Computed values

| Compound | Space group | Case | Theory | Result | lab value |
|---|---|---|---|---|---|
| Ge$_{2}$WO$_{5}$ | No. 2 | - | r²SCAN | calculated band gap 0.48 eV | - |
| Al2O(P2O7) | Imm2 | - | DD-RSH-CAM | calculated band gap 10.76 eV | Al2O(P2O7) (phase not stated): optical gap 8.1 eV |
| Ti2V3H | I-4m2 | - | r²SCAN | largest atomic moment 1.30 μB; magnetisation 0.00 T; size of the spin polarisation at Fermi level 0.00 %; lead of parallel spins over the best other order -33 meV per magnetic atom | - |
| ScWP | Pnma | - | r²SCAN | density 9.11 g/cm³; cohesive energy 6.02 eV/atom; states at Fermi level 0.351 per eV per atom | - |
| YCu | No. 141 | - | r²SCAN | energy of formation -0.21 eV/atom | YCu (Pm-3m): formation enthalpy -39 kJ/mol |
| Y$_{2}$CoVN$_{4}$ | No. 5 | - | r²SCAN | volume 12.7 Å³/atom | - |
| Sr2WO4S | Pbcm | - | r²SCAN | volume 18.9 Å³/atom | - |
| V$_{2}$(PO$_{4}$)F | No. 141 | double counting: following, bands: pbesol, kelvin: 600 | PBEsol+DMFT at 600 K, paramagnetic | gap of the paramagnet by DMFT 3.9 eV; paramagnet's largest lasting local moment along one axis by DMFT 2.95 μB; largest instantaneous local moment along one axis by DMFT 2.99 μB | - |
| WGaSi | No. 129 | - | r²SCAN | density 10.18 g/cm³; energy above competing phases 100 meV/atom; cohesive energy 5.25 eV/atom; states at Fermi level 0.27 per eV per atom | - |
| Ti3Zn2N | P4132 | - | r²SCAN | volume 13.2 Å³/atom | - |
| Ruddlesden-Popper Ba2ZrO4 | I4/mmm | - | r²SCANh | volume 16.9 Å³/atom | volume 17.16 Å³/atom (diffraction) |
| Li$_{4}$Ni$_{3}$Sn$_{3}$Nb$_{2}$O$_{16}$ | No. 8 | - | r²SCAN+U | energy of formation -2.14 eV/atom | - |